Calculated properties

Compound & Space group & Case & expt. & Theory & Remark & Result \\
\hline
trigonal zirconium tantalum carbide ZrTa$_5$C$_6$ & No. 164 & +2% uniaxial strain along [11-20], other dimensions held & - & PET-OMat-S (machine-learned potential) & - & strain energy per atom 7.149 meV/atom; σ (uniaxial, tension positive) 9.789 GPa \\
monoclinic Na$_2$H$_3$CO$_4$F & No. 11 & +1% biaxial strain in the (010) plane & - & DFT (PBEsol) & doubtful & m$_h$* (harmonic average over directions) 5.607 m0 \\
rhombohedral ordered Na$_{0.5}$Li$_{0.5}$TaO$_3$ & No. 146 & +3% uniaxial strain along [1-100] & - & DFT (PBEsol) & - & CBM effective mass 0.70 m0 \\
cubic lanthanum indium silicide La$_3$InSi & No. 221 & - & - & PET-OMat-S (machine-learned potential) & - & Hill-averaged shear modulus G$_H$ 23.97 GPa; Hill Young's modulus E$_H$ 57.96 GPa; stiffness matrix element C11 95.03 GPa; stiffness matrix element C12 2.31 GPa; stiffness matrix element C44 14.90 GPa; Hill-averaged Poisson ratio 0.209 \\
orthorhombic titanium boride TiB & No. 62 & - & volume 10.67 Å³/atom (diffraction) & PET-OMat-S (machine-learned potential) & - & volume per atom 10.7 A^3/atom \\
epsilon-FeSi-type NiSi & - & +3.6% uniaxial strain along [111], other dimensions held & - & DFT (PBEsol) & - & mean nearest-neighbor separation 2.365 Å; shortest bond length from Si to its first coordination sphere 2.353 Å; longest Si bond length in the first coordination shell 2.473 Å \\
tetragonal lanthanum gadolinium copper oxide LaGdCuO$_4$ & No. 107 & - & - & MACE-MPA-0 (machine-learned potential) & - & minimum optical phonon frequency ω$_{min}$ at the Γ point (imaginary modes negative) 105.7 cm-1 \\
monoclinic zirconium titanium tin sulfide Zr$_2$TiSnS$_8$ & No. 12 & +1.6% biaxial strain in the (100) plane & - & DFT (PBE) & - & strain energy per atom 2.260 meV/atom; average in-plane normal stress (+ tensile, − compressive) 0.933 GPa \\